HSE predicts that a nanosheet of 1T-hafnium disulfide [P-3m1] (1 monolayer) has an electron affinity of 4.90 eV.
GGA-PBEsol gives Ti3Nb2N5 [Immm] an energy of formation of -1.67 eV per atom.
GGA-PBEsol predicts that InGa2Al2Sb5 [R3m] (remark: without LO-TO splitting) has a top optical phonon of 318 cm⁻¹.
rigid-ion Morse (force field) gives ScAlO3 [R3c] a bulk modulus of 211 GPa. Measurements on ScAlO3 (Pnma) find a bulk modulus of 218 GPa (isothermal equation of state from diffraction to 5.2 GPa).
MS2 gives α-quartz silica(0001) [P3_221] (9.1-Å-thick slab) an ionization potential of 8.51 eV. Experimentally, SiO2 (amorphous) has an ionisation energy of 9.4 eV.
SevenNet-0 (machine-learned potential) predicts that LaIn2ScO6 [R3] has a volume of 13.9 Å³ per atom.
GGA-PBE predicts that a neutral Si vacancy in Sn3Ge2Si [P3m1] (24-atom cell, from the pure elements) (remark: doubtful: it includes the strain energy of another functional's geometry) has a defect formation energy of -0.59 eV.
HSE predicts that AuAlC2N4 [C2/m] has a calculated band gap of 3.28 eV.
r²SCAN gives substitutional Si on the As site (next to 4 Ga) in InGaPAs [R3m] (on 1 of 8 sublattice sites) a lattice constant a of 4.070 Å, a lattice constant c of 40.42 Å, a mean distance from the doped site to its 4 nearest neighbours of 2.403 Å and a change in volume per atom of -0.413 %.
GGA-PBE gives the (110) surface plane of Fe (iron) [Fm-3m] (7.2-Å-thick slab) (remark: doubtful) a density of states within about 0.2 eV of the Fermi level of 1.910 states/eV per atom.
PBE+D3(BJ) predicts that a nanosheet of Sb2Se3 (antimony triselenide) [Pnma] (1 monolayer) (remark: doubtful) has a mean electron mass of 0.14 electron masses.
r2SCAN+D3(BJ) gives a neutral vacant Ga site in GaNbS2Se2 [Pm] (periodic cell with 24 atoms) a calculated widest gap near the Fermi level of 0.287 eV and a calculated gap between filled and empty levels of 0.287 eV.
GGA-PBE predicts that CrAu4(110) [I4/m] (9.3-Å-thick slab) has a mean distance to the nearest neighbour of 2.819 Å, a distance between the film's outermost nuclei of 8.058 Å and a shortest distance between two atoms of 2.776 Å.
MACE-MPA-0 (machine-learned potential) gives hexagonal germania a volume of 14.4 Å³ per atom. As measured, it has a volume of 13.54 Å³/atom (298 K, diffraction).
HSE06@PBE gives YAgSe2(11-20) [P3m1] (4.1-Å-thick slab) an electron affinity of 3.15 eV.
GGA-PBEsol predicts that a neutral O vacancy (site 1 of 4) in Hf3ZrO8 [P-4m2] (48-atom cell, from the pure elements) has a defect formation energy of 6.04 eV.